Computed values

## (110)-oriented intermetallic Pd3Au6Sn surface in Cmmm
r2SCAN+rVV10 results
surface energy: 1.55 J/m²

## thorium zirconium oxide (ThZrO4) in P21, (001) slab
r2SCAN results
surface energy: 1.35 J/m²

## InGeI3 in Pnma
r2SCAN+rVV10 results
volume: 35.9 Å³ per atom

## Cd2AlSbO6 in P21/c
r2SCAN results
energy of formation: -1.91 eV per atom

## bismuth magnesium aluminum telluride (Bi2Mg4Al8Te13) in I-4
HSE06 results
computed least direct gap: 2.47 eV
computed band gap with spin-orbit coupling: 2.12 eV

## hafnium cobalt germanide (HfCoGe) in Pnma
r2SCAN results
computed band gap: 0.00 eV

## cesium potassium magnesium fluoride (CsK5Mg6F18) in P4/mmm
r2SCAN+rVV10 results
elongation of the equilibrium shape: 1
flatness of the equilibrium shape: 1.46
mean surface energy of the equilibrium shape: 0.57 J/m²
formation energy of a 5 nm particle: -3.534 eV per atom

## intermetallic Ca4IrIn in F-43m
r2SCAN results
remark: with spin-orbit coupling
energy above competing phases: 55 meV/atom

## manganese tin oxide (MnSn2O5) in P-1, (10-1) slab
r2SCAN results
surface energy: 1.28 J/m²

## PtAs2 in Pa-3
r2SCAN results
energy of formation: -0.60 eV per atom
expt.: formation enthalpy = -175.7 kJ/mol (powder, 298 K, torsion effusion decomposition pressures)

## magnesium beryllium tin phosphide (MgBeSn2P4) in I-4
r2SCANh results
energy of formation: -0.34 eV per atom

## Ca2AlNbO6 in P21/c
r2SCAN results
shear modulus: 110 GPa
Young's modulus: 277 GPa

## intermetallic ScZr2Au2 in I4/mmm
r2SCAN results
shear modulus: 42 GPa
Young's modulus: 112 GPa

## (001)-oriented Ca2Pb2YInTe6 surface in C2/m
r2SCAN results
ionization potential: 3.85 eV

## indium nitride (InN) in Pm-3n
r2SCAN+rVV10 results
volume: 19.0 Å³ per atom
expt.: InN (P63mc): volume = 15.39 Å³/atom (diffraction)

## Co2W4O11Te2 in I4/mmm
r2SCAN results
density: 7.07 g/cm³
energy above competing phases: 72 meV/atom
cohesive energy: 5.83 eV/atom
states at Fermi level: 0.23 per eV per atom

## LaReO4(CO3) in P21
r2SCAN+rVV10 results
bulk modulus: 57 GPa

## lithium thorium tin arsenide (Li3ThSnAs3) in R-3m
r2SCAN+rVV10 results
density: 5.61 g/cm³
cohesive energy: 3.89 eV/atom

## lanthanum protactinium oxide (LaPaO4) in I41/amd
PBEsol results
shear modulus: 71 GPa
Young's modulus: 190 GPa

## MgAs2O6 in P42/mnm
r2SCAN results
shear modulus: 129 GPa
Young's modulus: 320 GPa

## Sr16Sn7TeO32 in P2/m
r2SCANh results
volume: 14.9 Å³ per atom

## radium nickel boride (RaNi2B2) in Cmcm
r2SCAN results
energy of formation: -0.29 eV per atom

## intermetallic BaZr4Tc3Bi in P4/nmm
r2SCAN results
energy of formation: -0.54 eV per atom

## (20-5)-oriented intermetallic Fe3Pd8 surface in C2/m
r2SCAN results
work function: 4.66 eV

## (111)-oriented intermetallic Hf3Pt surface in Pm-3n
r2SCAN results
work function: 3.60 eV

## KNbTeO6 in Ima2, (100) surface
r2SCAN results
surface energy: 1.15 J/m²

## sodium palladium silicide (Na3Pd13Si2) in P4/mmm, H in an interstitial position
r2SCAN results
binding energy of one added H atom: 0.61 eV
volume that one added H atom takes up: 2.1 Å³
change of the cell's net moment with one H atom added: -0.76 μB

## GeNbSe in C2/m
r2SCAN+rVV10 results
density: 7.36 g/cm³
cohesive energy: 5.08 eV/atom
states at Fermi level: 0.236 per eV per atom

## calcium magnesium gallium oxide (Ca3MgGa8O16) in Pm
r2SCAN results
density: 5.65 g/cm³
cohesive energy: 5.12 eV/atom

## cesium lanthanum iridium oxide (Cs10LaIr9O30) in R-3m
HSE06 results
computed band gap: 1.06 eV

## intermetallic LiFe2Al in I4/mmm
r2SCAN results
density: 4.87 g/cm³
energy above competing phases: 190 meV/atom
cohesive energy: 3.61 eV/atom
states at Fermi level: 0.48 per eV per atom

## (010)-oriented intermetallic ZrTl surface in Cmcm, slab: large
r2SCAN results
adsorption energy of F by r2SCAN: -1.43 eV